{"formula": "PbZnS2", "sg": "Pmn21", "case": "at 1 GPa", "xc": "MACE-MPA-0 (machine-learned potential)", "remark": "without LO-TO splitting", "maximum zone-center phonon frequency (no LO-TO splitting) [cm^-1]": 305}
{"formula": "BiPO₄", "sg": "Cmcm", "xc": "GGA-PBEsol", "remark": "without LO-TO splitting", "maximum zone-center phonon frequency (no LO-TO splitting) [cm^-1]": 1027, "measured": "BiPO4 (P21/c): highest zone-centre phonon = 1076 cm⁻¹ (FTIR of powder)"}
{"formula": "SrBr2", "sg": "Fm-3m", "case": "on the lattice of BaBr2", "xc": "GGA-PBEsol", "remark": "without LO-TO splitting", "maximum zone-center phonon frequency (no LO-TO splitting) [cm^-1]": 92}
{"formula": "Ba₂CdWO₆", "sg": "I4/m", "case": "at 6 GPa", "xc": "HSE06", "remark": "without LO-TO splitting", "maximum zone-center phonon frequency (no LO-TO splitting) [cm^-1]": 882, "measured": "Ba2CdWO6 (Fm-3m) at ambient pressure: highest zone-centre phonon = 845 cm⁻¹ (powder, Raman)"}
{"formula": "YZr3", "sg": "Pmm2", "xc": "MACE-MPA-0 (machine-learned potential)", "remark": "without LO-TO splitting", "maximum zone-center phonon frequency (no LO-TO splitting) [cm^-1]": 127}
{"formula": "B2AsN", "sg": "P-4m2", "xc": "LDA", "remark": "without LO-TO splitting", "maximum zone-center phonon frequency (no LO-TO splitting) [cm^-1]": 849}
{"formula": "YRhAuCd", "sg": "Pmmm", "xc": "HSE06", "remark": "without LO-TO splitting", "maximum zone-center phonon frequency (no LO-TO splitting) [cm^-1]": 171}
{"formula": "MgZnIn₄O₈", "sg": "F4̄3m", "xc": "PET-OMAD-S (machine-learned potential)", "remark": "without LO-TO splitting", "maximum zone-center phonon frequency (no LO-TO splitting) [cm^-1]": 575}
{"formula": "LiNbCu₄", "sg": "F4̄3m", "xc": "r²SCAN", "remark": "without LO-TO splitting", "maximum zone-center phonon frequency (no LO-TO splitting) [cm^-1]": 366}
{"formula": "Cd₆Zn₂SSe₇", "sg": "P3m1", "xc": "MACE-MPA-0 (machine-learned potential)", "remark": "without LO-TO splitting", "maximum zone-center phonon frequency (no LO-TO splitting) [cm^-1]": 260}
{"formula": "Be₂CdHgSe₄", "sg": "I4̄", "xc": "GGA-PBEsol", "remark": "without LO-TO splitting", "maximum zone-center phonon frequency (no LO-TO splitting) [cm^-1]": 500}
{"formula": "Zr₂TiS₃H₃I₃", "sg": "Cm", "case": "on the lattice of Zr2TiS3H3Br3", "xc": "HSE06+D3(BJ)", "remark": "without LO-TO splitting", "maximum zone-center phonon frequency (no LO-TO splitting) [cm^-1]": 1384}